Simulation summary

We ran PET-OMAD-S (machine-learned potential) on BaHg₂PAs [No. 99] and found that its heat of formation is -0.3 eV atom⁻¹.

When SbNbCl₈ [No. 12] is calculated with PBE+D3(BJ), the heat of formation is -1.0 eV atom⁻¹.

When L12 Pt₃Ga is calculated with DFT (PBEsol), the heat of formation is -0.5 eV atom⁻¹. When it is measured, the formation enthalpy is -165 kJ/mol (powder, direct synthesis calorimetry at 1373 K).

When Cu₅NiO₈ [No. 166] is calculated with DFT (PBEsol) (remark: doubtful), the heat of formation is -0.7 eV atom⁻¹.

We ran PBE+D3(BJ) on BaSiN₂ [No. 156] and found that its heat of formation is -0.3 eV atom⁻¹.

When CaSSe₄ [No. 31] is calculated with rev-vdW-DF2, the heat of formation is -0.4 eV atom⁻¹.

We ran DFT (PBEsol) on TiWAs2 [Imm2] and found that its heat of formation is -0.5 eV atom⁻¹.

We ran DFT (PBEsol) on SnSi2CO8 [C2] and found that its heat of formation is -1.9 eV atom⁻¹.

When W₂Hf₂S₃Te₅ [No. 6] is calculated with r²SCAN+rVV10 (remark: doubtful: it includes the strain energy of another functional's geometry), the heat of formation is -0.6 eV atom⁻¹.

When TaNbN₂ [No. 44] is calculated with revPBE, the heat of formation is -1.2 eV atom⁻¹.

When InAgO [Cmme] is calculated with DFT-LDA, the heat of formation is -0.4 eV atom⁻¹.

When K₃NaCuCl₆ [No. 166] is calculated with DFT (PBEsol), the heat of formation is -1.5 eV atom⁻¹.

When Sr2ZrSnO6 [P4/mbm] is calculated with AM05 (remark: doubtful: it includes the strain energy of another functional's geometry), the heat of formation is -2.9 eV atom⁻¹.

When Ni₃Cu₃InSn [No. 25] is calculated with DFT (PBEsol), the heat of formation is 0.3 eV atom⁻¹.

When Cd₂SeTe [No. 156] is calculated with r2SCAN meta-GGA (remark: doubtful: it includes the strain energy of another functional's geometry), the heat of formation is -0.6 eV atom⁻¹.

When LuPb₂AsO₆ [No. 123] is calculated with r2SCAN meta-GGA, the heat of formation is -1.7 eV atom⁻¹.